Calculated properties

Q: What does SevenNet-l3i5 (machine-learned potential) give for AlGaIn₂O₆ (Cm, monoclinic)?
A: The enthalpy of formation is -1.9 eV/atom.

Task: estimate the GGA-PBE result for CuPt-ordered In2SbAs (R3m) (-2.4% biaxial strain in the (0001) plane) (remark: doubtful).
Answer: electronic density of states near the Fermi level (within about 0.2 eV) 0.029 states/eV per atom

Q: What does GGA-PBE give for HgSTe₄ (Pmmn, orthorhombic) (remark: doubtful)?
A: The electronic density of states near the Fermi level (within about 0.4 eV) is 0.533 states/eV per atom.

Q: What does r²SCAN give for Cs2TiF6 (P-3m1) (-1.2% uniaxial strain along [1-100])?
A: The average lateral strain is 0.435 %.

Task: estimate the GGA-PBEsol result for Mo₂W (Fmmm, orthorhombic).
Answer: lowest optical-branch frequency at the BZ center (negative for an imaginary mode) 131.9 cm⁻¹

Q: What does GGA-PBE give for O₃W (P4/nmm, tetragonal)?
A: The volume per atom is 14 Å^3/atom.
In the lab, it shows a volume of 13.83 Å³/atom (diffraction).

Task: estimate the GGA-PBE result for BaO₄Se (F4̄3m, cubic).
Answer: volume per atom 19 Å^3/atom
As measured, BaO4Se (Pnma) has a volume of 15.63 Å³/atom (293 K, diffraction).

Q: What does GGA-PBE give for a sheet of In4Se3S (+4% biaxial strain in its plane) (remark: doubtful)?
A: The directional harmonic mean hole mass ⟨1/mh*⟩⁻¹ is 2.163 m₀ and the E_strained − E_unstrained is 20.71 meV atom⁻¹.

Q: What does GGA-PBE give for HfO₆PbSrTi (I4̄, tetragonal) (biaxially strained by +2% in the (100) plane)?
A: The volume per atom is 14 Å^3/atom.

Task: estimate the r²SCAN result for BiSbV₃ (R3̄m, rhombohedral) (biaxially strained by -0.5% in the (0001) plane).
Answer: electronic density of states near the Fermi level (within about 0.2 eV) 0.931 states/eV per atom, E_strained − E_unstrained 0.664 meV atom⁻¹ and mean biaxial stress (tension positive) -1.222 GPa

Task: estimate the rev-vdW-DF2 result for C₃GePb₄ (R3m, rhombohedral).
Answer: ρ 8.820 g/cm3, mean nearest-neighbour distance 2.369 Å, unit-cell parameter a 3.891 Å and mean radius of the first coordination shell around the lead site 2.351 Å

Q: What does PET-OMat-S (machine-learned potential) give for Cd₂Mg₂S₃Te (P3m1, trigonal)?
A: The volume per atom is 27 Å^3/atom.

Task: estimate the PBE+D3(BJ) result for AlAs₄B₃ (Imm2, orthorhombic).
Answer: volume per atom 19 Å^3/atom

Task: estimate the r²SCAN result for MgO₂Sn (P4mm, tetragonal) (remark: doubtful).
Answer: directional harmonic mean hole mass ⟨1/mh*⟩⁻¹ 1.656 m₀

Task: estimate the GW (G0W0 from PBEsol) result for GaIn₂N₄Sc (Cm, monoclinic).
Answer: calculated minimum direct band gap 2.165 eV

Task: estimate the GGA-PBEsol result for In2PAs (I-42d).
Answer: VRH shear modulus G 29.28 GPa, E_Hill 75.68 GPa, elastic tensor component C11 86.14 GPa, elastic tensor component C12 47.83 GPa, elastic tensor component C13 48.18 GPa and elastic tensor component C33 86.23 GPa